- Y2PtTe, (11-20)-cut slab, film thickness ~10 Å, plane indexed on the ordered lattice, Sn replacing the outermost Pt atoms: r2SCAN density of states N(E) averaged over approximately E_F ± 0.2 eV 0.728 states/eV per atom
- ordered AlP0.8Sb0.2 (Cm, monoclinic), neutral missing P atom (VP) (site 3 of 4), relative to the pure elements, supercell of 50 atoms: mBEEF (remark: doubtful: it includes the strain energy of another functional's geometry) formation enthalpy 4.67 eV
- ordered Hf0.375Zr0.625N (P3m1, trigonal): r2SCAN+SOC E_f -1.89 eV per atom
- Rh2Co5Ni (R3m, rhombohedral), (11-20) facet, thickness t = 3.8 Å: PBEsol work function 4.51 eV
- Cu2GeO3 (Cc, monoclinic), (010) facet, thickness t = 10.6 Å: PBEsol valence band maximum below the vacuum level 6.14 eV
- MgSc2In (Pmmm, orthorhombic): PET-OMat-S (machine-learned potential) E_f -0.26 eV per atom
- Sr2AlO4 (I4/mmm, tetragonal), (001) facet, thickness t = 18.7 Å: PBEsol surface energy per unit area 0.64 J m-2
- Rh2CuAl (Fm-3m, cubic), substitutional Pt on the Cu site (PtCu), on 1 of 8 sublattice sites: PBEsol substitution energy E_sub 0.47 eV
- Pd3In (Pmmn, orthorhombic): HISS density of states N(E) averaged over approximately E_F ± 0.4 eV 0.254 states/eV per atom
- SrRu2O6 (P-31m, trigonal), substitutional N on the O site (NO), on 1 of 18 sublattice sites: BEEF-vdW substitution energy E_sub 2.92 eV
- defect chalcopyrite MnGa2Se4, substitutional Cr on the Mn site (CrMn), on 1 of 5 sublattice sites: PBEsol (remark: doubtful) calculated largest gap near E_F 0.318 eV [experiment: undoped MnGa2Se4 (defective chalcopyrite, I-4): band gap 2.67 eV (single crystal, 0 K, temperature-dependent optical absorption)]
- ScHf2N3 (P-3m1, trigonal), substitutional Zr on the Hf site (ZrHf), on 1 of 8 sublattice sites: PBEsol density of states N(E) averaged over approximately E_F ± 0.4 eV 0.268 states/eV per atom